As measured, unstrained Cs2LiYCl6 (Fm-3m) has a band gap of 7.5 eV (estimate from optical spectroscopy).
Task: estimate the PBE result for elpasolite caesium lithium yttrium chloride (+1% biaxial strain parallel to (110), zero out-of-plane strain).
Answer: computed minimum direct energy gap 4.944 eV

Task: estimate the PBEsol result for MnNiO2 (#123).
Answer: V/N 9 Å³ per atom

In the lab, Pd (fcc, Fm-3m) shows a Poisson's ratio of 0.39, a longitudinal speed of sound of 4540 m/s (293 K) and a transverse speed of sound of 1900 m/s, or 1.9 km/s.
Q: What does PBEsol give for dhcp palladium?
A: The elastic stiffness coefficient c13 is 153.3 GPa, the elastic stiffness coefficient c33 is 304.1 GPa, the elastic stiffness coefficient c44 is 42.04 GPa, the νH is 0.396, the longitudinal sound velocity vl (polycrystalline) is 4.671 km/s and the isotropic aggregate VS is 1.940 km/s.

Task: estimate the PET-OMAD-S (machine-learned potential) result for PbHgTe2 (#166).
Answer: elastic stiffness coefficient c44 11.55 GPa, νH 0.382, longitudinal sound velocity vl (polycrystalline) 2.575 km/s, isotropic aggregate VS 1.125 km/s and Debye temperature derived from elastic moduli 121.7 K